Simulation summary

According to PET-OMat-S (machine-learned potential), B2 CuTi in Pm-3m has a mean atomic volume of 14.6 A^3/atom. Experimentally, CuTi (P4/mmm) has a volume of 14.08 Å³/atom (diffraction).

According to PET-OMat-S (machine-learned potential), Ca2FeBiO6 in C2/m (remark: not the ground state) has a mean atomic volume of 13.0 A^3/atom.

According to r2SCAN+D3(BJ), C8H10 in Pbca (remark: doubtful: two programs disagree under rVV10) has a mean atomic volume of 9.1 A^3/atom. In the lab, it shows a volume of 9.77 Å³/atom (150 K, diffraction).

At the PET-OMat-S (machine-learned potential) level, RuCoPtAl in F-43m shows a mean atomic volume of 13.8 A^3/atom.

At the r²SCAN level, Nb3MoRu2 in P4/mmm shows a mean atomic volume of 16.1 A^3/atom.

According to r²SCAN, In4Al2NAs5 in P3m1 (external pressure of 4.5 GPa) has a mean atomic volume of 22.9 A^3/atom.

According to HSE06, Al3As2Sb in Immm has a mean atomic volume of 19.8 A^3/atom.

At the rVV10 level, ZrTeSe in P-3m1 shows a mean atomic volume of 28.7 A^3/atom.

At the PET-OMAD-S+D3(BJ) (machine-learned potential) level, C4H11NO2Te in Pmn21 (external pressure of 6 GPa) shows a mean atomic volume of 6.9 A^3/atom.

At the PBEsol level, A-type Y2O3 (-2.4% [1-100] uniaxial strain) shows a mean atomic volume of 13.2 A^3/atom. Experimentally, unstrained Y2O3 (Ia-3) has a volume of 14.90 Å³/atom (295 K, diffraction).

At the PBEsol level, HfZrTi6N8 in Fmmm shows a mean atomic volume of 9.9 A^3/atom.

According to rVV10, C18H8N4S2 in C2/m (at 1 GPa) has a mean atomic volume of 10.0 A^3/atom.

At the EAM (force field) level, Ta3Ni4 in I4/mmm (+1.6% biaxial strain in the (110) plane) (remark: doubtful: it relaxed to a cell whose proportions differ from the given one's by over 8%) shows a mean atomic volume of 13.8 A^3/atom.

According to MACE-MPA-0 (machine-learned potential), Ta5In11 in P4mm has a mean atomic volume of 20.8 A^3/atom.

According to PET-OMAD-S (machine-learned potential), cubic PbZrO3 has a mean atomic volume of 14.2 A^3/atom. As measured, PbZrO3 (Pbam) has a volume of 14.27 Å³/atom (100 K, diffraction).

According to HSE06, Ag2FeCuP2O8 in P-4 (-1.5% [001] uniaxial strain) (remark: doubtful: it relaxed to a cell whose proportions differ from the given one's by over 8%) has a mean atomic volume of 14.0 A^3/atom.

According to r²SCAN, Pd3Si4 in C2/m ((100) in-plane biaxial strain of +3%) has a mean atomic volume of 16.2 A^3/atom.

At the PBEsol level, InTaF6 in R-3 (remark: doubtful) shows a mean atomic volume of 22.3 A^3/atom.

At the PBEsol+D3(BJ) level, CaAuAs in P-6m2 (+2.4% uniaxial strain along [1-100]) shows a mean atomic volume of 21.4 A^3/atom.

According to GFN1-xTB (tight binding), In6PAs5 in C222 ((100) in-plane biaxial strain of +1%) has a mean atomic volume of 28.0 A^3/atom.

At the r²SCAN level, ZrIrCo4 in F-43m (+1.5% uniaxial strain along [001]) shows a mean atomic volume of 12.9 A^3/atom.

According to r²SCAN, Co3Ga in Immm has a mean atomic volume of 11.5 A^3/atom.

According to r2SCAN+D3(BJ), Ta2WS4Se2 in P3m1 has a mean atomic volume of 20.3 A^3/atom.

At the r²SCAN level, TiTa2NiSi4 in Pmm2 (external pressure of 1.5 GPa) (remark: doubtful: it relaxed to a cell whose proportions differ from the given one's by over 8%) shows a mean atomic volume of 14.3 A^3/atom.

At the r²SCAN level, Cu2CdSnS2Se2 in Pc shows a mean atomic volume of 22.8 A^3/atom.

According to GFN1-xTB (tight binding), Sn3Si2 in R-3m has a mean atomic volume of 28.6 A^3/atom.

According to PET-OMat-S (machine-learned potential), CaAl2Te4 in I422 has a mean atomic volume of 32.3 A^3/atom.

At the r²SCAN level, CaPbSn2O6 in Pmm2 (external pressure of 6 GPa) shows a mean atomic volume of 13.0 A^3/atom.

At the MACE-MPA-0 (machine-learned potential) level, TiMoCo in P3m1 shows a mean atomic volume of 14.1 A^3/atom.

According to HSE06, Ag5Al7 in Amm2 has a mean atomic volume of 16.8 A^3/atom.

According to PBEsol, Lu3PdNi2 in P4/mmm ((100) in-plane biaxial strain of +2%) has a mean atomic volume of 18.3 A^3/atom.

According to GFN1-xTB (tight binding), Pb6SSe4Te in P3m1 ((0001) in-plane biaxial strain of -2.4%) has a mean atomic volume of 26.1 A^3/atom.